Simulation summary

Co2ZrSi2 (space group I4/mmm), Cd substituting for Si, 1 in 10 by r2SCAN -> D(E) averaged from about 0.4 eV below to about 0.4 eV above EF 0.520 states/eV per atom
Cd5HgS2Te4 (space group P3m1), As_Te center (site 4 of 4), substituted fraction x = 1/12 by N12 -> ΔE_sub 1.14 eV
GeSiS3 (space group P2_1/c), ultrathin sheet, 2 ML by HISS -> ionisation energy 6.66 eV
CsTe2O6 (space group Fd-3m), neutral v_O center, 36-atom supercell, elemental reference states by HSE06 (remark: doubtful: it includes the strain energy of another functional's geometry) -> formation energy 0.66 eV
Nb2VW (space group Fm-3m) by PBEsol -> lowest optical phonon frequency at Γ (imaginary shown as negative) 180.5 cm^-1
Ba3Ga2 (space group C2/c), (1 1 0) facet, t_film = 6.1 Å by PBEsol -> D(E) averaged from about 0.2 eV below to about 0.2 eV above EF 0.977 states/eV per atom
SrNi2Al9 (space group P6/mmm), neutral v_Ni center, 24-atom host supercell by rSCAN -> D(E) averaged from about 0.4 eV below to about 0.4 eV above EF 0.310 states/eV per atom
In5Al2Sb7 (space group Imm2), As substituting for Sb (site 3 of 4), 1 in 14 by PBEsol -> ΔE_sub -0.21 eV
Au6AgSn8 (space group R-3), (0001) facet, t_film = 12.5 Å by r²SCAN+SOC -> electron work function 4.25 eV
Co5Ni4CuAg2 (space group Cm) by EAM (force field) -> K0 133 GPa
BiTeO4 (space group Cc), neutral v_O center (site 3 of 8), 24-atom supercell, elemental reference states by PBEsol -> formation energy 2.11 eV
α-Ta2C (space group P-3m1), Pb_Ta center, substituted fraction x = 1/18 by LDA (remark: doubtful: it includes the strain energy of another functional's geometry) -> ΔE_sub 4.94 eV
wurtzite GaP by r²SCANh -> calculated largest gap near EF 2.231 eV, calculated occupied-unoccupied gap 2.231 eV [experiment: GaP (P63mc): band gap = 2.19 eV (nanostructure, film, 10 K, photoluminescence excitation)]
Pd3SeSTe4 (space group Cm), Sb_Te center (site 1 of 4), substituted fraction x = 1/12 by HSE06 -> D(E) averaged from about 0.4 eV below to about 0.4 eV above EF 0.330 states/eV per atom
Pb6HfO8 (space group Fm-3m) by HSE06 -> theoretical density 9.540 g cm⁻³, average nearest-neighbor distance ⟨dNN⟩ 2.353 Å, cell parameter a 10.26 Å, avg. distance from Pb to its 6 NNs 2.590 Å
Cs2PbSn2Te4 (space group C2/m) by PBEsol (remark: doubtful) -> me* 0.26 mₑ